Calculated properties

NiO2F2 in P-1
functional: r²SCAN+rVV10
remark: doubtful
unit-cell parameter a: 4.713 angstrom

AlGa2P2As in P3m1, (0001) biaxial strain, ε = +2.4%
functional: r²SCAN
unit-cell parameter a: 4.002 angstrom
cell length c: 9.476 angstrom
ρ: 3.832 g/cm^3
mean nearest-neighbor separation: 2.389 angstrom
d_min(Al–first shell): 2.366 angstrom
maximum first-shell bond length around aluminum: 2.450 angstrom

In2Sb in P63/mmc
functional: r²SCAN
remark: doubtful: the k-mesh, or the interpolation on it, may be too coarse
unit-cell parameter a: 5.375 angstrom
cell length c: 6.530 angstrom

NbTa2CN2 in Pm
functional: r²SCAN
unit-cell parameter a: 5.204 angstrom
lattice parameter b: 2.926 angstrom
cell length c: 5.280 angstrom
ρ: 11.73 g/cm^3
mean nearest-neighbor separation: 2.089 angstrom
lattice parameter β (conventional cell): 119.4 deg

CuGdO2 in P63/mmc
functional: GGA-PBEsol
unit-cell parameter a: 3.590 angstrom
cell length c: 11.25 angstrom
ρ: 6.688 g/cm^3
mean nearest-neighbor separation: 1.923 angstrom
d_min(O–first shell): 1.794 angstrom
maximum first-shell bond length around oxygen: 1.794 angstrom

calcium pyrovanadate (Ca2V2O7) in C2/m
functional: r²SCAN
unit-cell parameter a: 7.221 angstrom
lattice parameter b: 9.258 angstrom
cell length c: 4.951 angstrom
ρ: 3.019 g/cm^3
mean nearest-neighbor separation: 1.815 angstrom
lattice parameter β (conventional cell): 102.3 deg

Ti3Cu4 in I4/mmm
functional: r²SCAN
unit-cell parameter a: 3.114 angstrom
cell length c: 19.78 angstrom
ρ: 6.887 g/cm^3
mean nearest-neighbor separation: 2.574 angstrom
measured: a = 3.13, c = 19.94 Å (tetragonal)

NiSrGe3 in I4mm
functional: r²SCAN
unit-cell parameter a: 4.363 angstrom
cell length c: 9.975 angstrom
ρ: 6.371 g/cm^3
mean nearest-neighbor separation: 2.547 angstrom

La3P2Se in C2/m
functional: r²SCAN
unit-cell parameter a: 7.433 angstrom
lattice parameter b: 12.93 angstrom
cell length c: 4.287 angstrom
ρ: 5.501 g/cm^3
mean nearest-neighbor separation: 2.996 angstrom
average distance from P to its 6 nearest neighbors: 3.014 angstrom

Cu3K3P2 in R-3m
functional: r²SCAN
unit-cell parameter a: 5.665 angstrom
cell length c: 19.95 angstrom
ρ: 3.325 g/cm^3
mean nearest-neighbor separation: 2.668 angstrom
measured: a = 5.72, c = 19.93 Å (diffraction)

ZrOHI in R-3m, at 2 GPa
functional: r²SCAN+D3(BJ)
unit-cell parameter a: 3.617 angstrom
cell length c: 32.44 angstrom
ρ: 6.374 g/cm^3
mean nearest-neighbor separation: 2.310 angstrom
d_min(H–first shell): 2.104 angstrom
maximum first-shell bond length around hydrogen: 2.322 angstrom

HgZn2AsI3 in Pm, (010) biaxial strain, ε = +2.4%
functional: HSE
unit-cell parameter a: 7.399 angstrom
lattice parameter b: 4.453 angstrom
cell length c: 7.889 angstrom
ρ: 5.028 g/cm^3
mean nearest-neighbor separation: 2.572 angstrom
d_min(Hg–first shell): 2.509 angstrom

SnZn2GeN4 in I-4, uniaxially strained by +0.5% along [001]
functional: r²SCAN
unit-cell parameter a: 4.638 angstrom
cell length c: 9.212 angstrom
ρ: 6.338 g/cm^3
mean nearest-neighbor separation: 1.939 angstrom
d_min(Zn–first shell): 2.036 angstrom
maximum first-shell bond length around zinc: 2.058 angstrom

AlInO3 in R3m, at 6 GPa
functional: r²SCAN
unit-cell parameter a: 3.213 angstrom
cell length c: 17.78 angstrom
ρ: 5.947 g/cm^3
mean nearest-neighbor separation: 1.918 angstrom
d_min(Al–first shell): 1.855 angstrom
maximum first-shell bond length around aluminum: 1.870 angstrom

Pb2SeS in C2/m
functional: r²SCAN
unit-cell parameter a: 14.25 angstrom
lattice parameter b: 4.296 angstrom
cell length c: 7.438 angstrom
ρ: 7.781 g/cm^3
mean nearest-neighbor separation: 3.017 angstrom
lattice parameter β (conventional cell): 99.98 deg

NbTa2AsP2 in Amm2, uniaxially strained by -2% along [001]
functional: r²SCAN
unit-cell parameter a: 3.374 angstrom
lattice parameter b: 10.13 angstrom
cell length c: 5.697 angstrom
ρ: 10.09 g/cm^3
mean nearest-neighbor separation: 2.543 angstrom
d_min(P–first shell): 2.527 angstrom

chalcopyrite zinc silicon nitride, (001) biaxial strain, ε = +1%
functional: r²SCAN
unit-cell parameter a: 4.488 angstrom
cell length c: 8.208 angstrom
ρ: 4.880 g/cm^3
mean nearest-neighbor separation: 1.825 angstrom
d_min(N–first shell): 1.749 angstrom
maximum first-shell bond length around nitrogen: 1.749 angstrom

HfSi5C6 in R3, (0001) biaxial strain, ε = -1.5%
functional: r²SCAN
unit-cell parameter a: 5.447 angstrom
cell length c: 15.26 angstrom
ρ: 4.969 g/cm^3
mean nearest-neighbor separation: 1.889 angstrom
d_min(Si–first shell): 1.833 angstrom
maximum first-shell bond length around silicon: 1.984 angstrom

CdAg2SiSe4 in I-42m, uniaxially strained by -1% along [001]
functional: HSE
unit-cell parameter a: 5.864 angstrom
cell length c: 12.04 angstrom
ρ: 5.391 g/cm^3
mean nearest-neighbor separation: 2.430 angstrom
d_min(Se–first shell): 2.289 angstrom
maximum first-shell bond length around selenium: 2.694 angstrom

CdSrO2 in P3121
functional: r²SCAN
unit-cell parameter a: 5.949 angstrom
cell length c: 7.009 angstrom
ρ: 5.380 g/cm^3
mean nearest-neighbor separation: 2.216 angstrom

PtRh2Ru in I-4m2
functional: r²SCAN
unit-cell parameter a: 3.816 angstrom
cell length c: 7.703 angstrom
ρ: 14.86 g/cm^3
mean nearest-neighbor separation: 2.698 angstrom

Rh2TiHf3 in P4mm, (001) biaxial strain, ε = -2.25%
functional: r²SCAN
unit-cell parameter a: 3.125 angstrom
cell length c: 10.73 angstrom
ρ: 12.51 g/cm^3
mean nearest-neighbor separation: 2.764 angstrom
d_min(Ti–first shell): 2.688 angstrom
maximum first-shell bond length around titanium: 3.600 angstrom

Ga2CdS3Se in P1
functional: r²SCAN
unit-cell parameter a: 5.620 angstrom
lattice parameter b: 5.691 angstrom
cell length c: 6.483 angstrom
ρ: 4.281 g/cm^3
mean nearest-neighbor separation: 2.341 angstrom

lutetium disilicate (Lu2Si2O7) in Fd-3m
functional: r²SCAN
unit-cell parameter a: 9.511 angstrom
ρ: 7.999 g/cm^3
mean nearest-neighbor separation: 1.879 angstrom
measured: Lu2Si2O7 (type C (monoclinic), C2/m): density = 6.1 g/cm³ (powder, X-ray density)